DFT results

Compound	Space group	System	measured	Functional	Remark	Top optical phonon [cm-1]
EuLiP	P6_3/mmc, hexagonal	-	-	PET-OMat-S (machine-learned potential)	without LO-TO splitting	441
ZrPd5Ga	P4/mmm, tetragonal	-	-	PET-OMat-S (machine-learned potential)	without LO-TO splitting	237
CeMnCuGe2	I-4m2	-	-	MACE-MPA-0 (machine-learned potential)	without LO-TO splitting	215
CsHgZn3As3	Pmm2	-	-	PET-MAD-S 1.6 (machine-learned potential)	without LO-TO splitting	206
TlAuSe	P4/nmm, tetragonal	-	-	rev-vdW-DF2	without LO-TO splitting	134
Ba2Si3O8	P2_1, monoclinic	(001) in-plane biaxial strain of +1.5%	-	r²SCAN+D3(BJ)-ATM	without LO-TO splitting	1164
In2SSe2	Cc, monoclinic	-	-	PET-OMat-S (machine-learned potential)	without LO-TO splitting	327
TiZr2CrN4	R3m, rhombohedral	-	-	PET-OMat-S (machine-learned potential)	without LO-TO splitting	548
Pt4Si5	I4/mmm, tetragonal	-	-	MACE-MPA-0 (machine-learned potential)	doubtful: it relaxed to a cell whose proportions differ from the given one's by over 8%; without LO-TO splitting	301
Hf6CuAuAl4	I4/mmm, tetragonal	-	-	DFT (PBEsol)	without LO-TO splitting	318
Kr	P63/mmc	-	-	HSE06+D3	without LO-TO splitting	39
Cd2HgSe2Te	P3m1, trigonal	-	-	DFT (PBEsol)	without LO-TO splitting	178
Y2Rh4In3	P-3m1, trigonal	-	-	PET-OMat-S (machine-learned potential)	without LO-TO splitting	187
Ba2AgHg4Sb3	P-4m2, tetragonal	-	-	PET-OMat-S (machine-learned potential)	doubtful: it relaxed to a cell whose proportions differ from the given one's by over 8%; without LO-TO splitting	130
In5GaAs2Sb4	Pm, monoclinic	-	-	PET-OMAD-S (machine-learned potential)	without LO-TO splitting	156
In6AsSb5	Pmmm, orthorhombic	-	-	PET-OMat-S (machine-learned potential)	without LO-TO splitting	117
Nb2NiAs	P2_1/m, monoclinic	-	-	PET-OMat-S (machine-learned potential)	without LO-TO splitting	297
ScZn2SbO6	R3	-	-	MACE-MPA-0 (machine-learned potential)	without LO-TO splitting	691
Ir3RuS8	R-3, rhombohedral	-	-	SevenNet-0 (machine-learned potential)	without LO-TO splitting	303
Ti2AuAl	I4/mmm, tetragonal	-	-	DFT (PBEsol)	without LO-TO splitting	339
MgGeO3	Pbca, orthorhombic	(001) in-plane biaxial strain of -1.5%	unstrained MgGeO3 (Pbca): highest zone-centre phonon 903 cm⁻¹ (powder, micro-Raman spectroscopy)	HSE06 hybrid DFT	without LO-TO splitting	938
ordered FeGa0.2Al0.8	P4/mmm, tetragonal	-	-	SevenNet-l3i5 (machine-learned potential)	without LO-TO splitting	338
Cu2GaVS4	I-4, tetragonal	-	-	MACE-MPA-0 (machine-learned potential)	without LO-TO splitting	319
ordered Ba0.5Ca0.5SnO3	P4/mmm, tetragonal	-	-	SevenNet-0 (machine-learned potential)	without LO-TO splitting	736
C12H4Br4O2	P2_1/c, monoclinic	P = 4 GPa	-	r²SCAN+D3(BJ)	without LO-TO splitting	3236
YRhH6	R-3m, rhombohedral	-	-	SevenNet-0 (machine-learned potential)	without LO-TO splitting	1789
ZnSiPSb	Cc	-	-	MACE-MPA-0 (machine-learned potential)	without LO-TO splitting	410
FeRhNi4	Amm2	-	-	PET-OMat-S (machine-learned potential)	without LO-TO splitting	278
Au2ZnGa3	Pn-3m	-	-	DFT (PBEsol)	without LO-TO splitting	189
MnSnPAs	I2_12_12_1, orthorhombic	-	-	PET-OMat-S (machine-learned potential)	not the ground state; doubtful: it relaxed to a cell whose proportions differ from the given one's by over 8%; without LO-TO splitting	297
LiNO3	R-3c, rhombohedral	+1.5% axial strain in the [1-100] direction	unstrained LiNO3 (R-3c): highest zone-centre phonon 1385 cm⁻¹ (single crystal, polarized Raman spectroscopy)	DFT (PBEsol)	without LO-TO splitting	1409
Ca2SeF2	P-3m1, trigonal	-	-	r2SCAN meta-GGA	without LO-TO splitting	318